Calculated properties

Q: What does MS-B86bl give for β-beryllium monoxide?
A: The volume per atom is 7.3 Å^3/atom.
Experimentally, it has a volume of 6.97 Å³/atom (diffraction).

Task: estimate the DFT-PBEsol result for AsAuC2Ti4 (#187).
Answer: volume per atom 13.2 Å^3/atom

Task: estimate the DFT-PBEsol result for Ba3MgO (#221).
Answer: volume per atom 33.2 Å^3/atom

Q: What does DFT-r2SCAN give for Ca2NF (calcium nitride fluoride) (#166)?
A: The volume per atom is 15.3 Å^3/atom.

Task: estimate the DFT-PBEsol result for VCrNi10 (C2/m).
Answer: volume per atom 10.5 Å^3/atom

Task: estimate the DFT (LDA) result for ordered Sn0.4Ge0.6S0.4Se0.6 (#160) (uniaxial [0001] strain of -1.5%) (remark: doubtful: it relaxed to a cell whose proportions differ from the given one's by over 8%).
Answer: volume per atom 21.9 Å^3/atom

Q: What does PET-OMat-S (machine-learned potential) give for ordered Mg0.375Zn0.625S0.625Te0.375 (#156)?
A: The volume per atom is 24.8 Å^3/atom.

Task: estimate the DFT-PBEsol result for ordered Mg0.2Zn0.8S0.6Te0.4 (#44).
Answer: volume per atom 23.2 Å^3/atom

Task: estimate the DFT-r2SCAN result for Sr3Ca5N4Se (Cm).
Answer: volume per atom 24.4 Å^3/atom

Task: estimate the BLYP result for Ta2Hf2Ru (I4/mmm).
Answer: volume per atom 19.6 Å^3/atom

Q: What does optB88-vdW give for Ca2Pd3Si (R-3m) (+1% biaxial strain in the (11-20) plane)?
A: The volume per atom is 18.8 Å^3/atom.

Q: What does DFT-PBEsol give for InMo3 (#123)?
A: The volume per atom is 16.6 Å^3/atom.

Task: estimate the rigid-ion Morse (force field) result for Mg2GeO4 (Fddd).
Answer: volume per atom 11.8 Å^3/atom
When Mg2GeO4 (Fd-3m) is measured, the volume is 10.01 Å³/atom (diffraction).

Task: estimate the DFT (LDA) result for InNi4Y (#216).
Answer: volume per atom 13.5 Å^3/atom

Q: What does DFT-PBEsol give for otavite (CdCO3) (R-3c) (at 6 GPa)?
A: The volume per atom is 10.9 Å^3/atom.
In experiments on CdCO3 (R-3c) at ambient pressure, the volume is 11.39 Å³/atom (diffraction).

Task: estimate the r2SCAN+D3(BJ) result for SnNb2O6 (tin niobate) (#15) (uniaxial [100] strain of -3.6%).
Answer: volume per atom 12.6 Å^3/atom
In experiments on unstrained SnNb2O6 (C2/c), the volume is 12.87 Å³/atom (diffraction).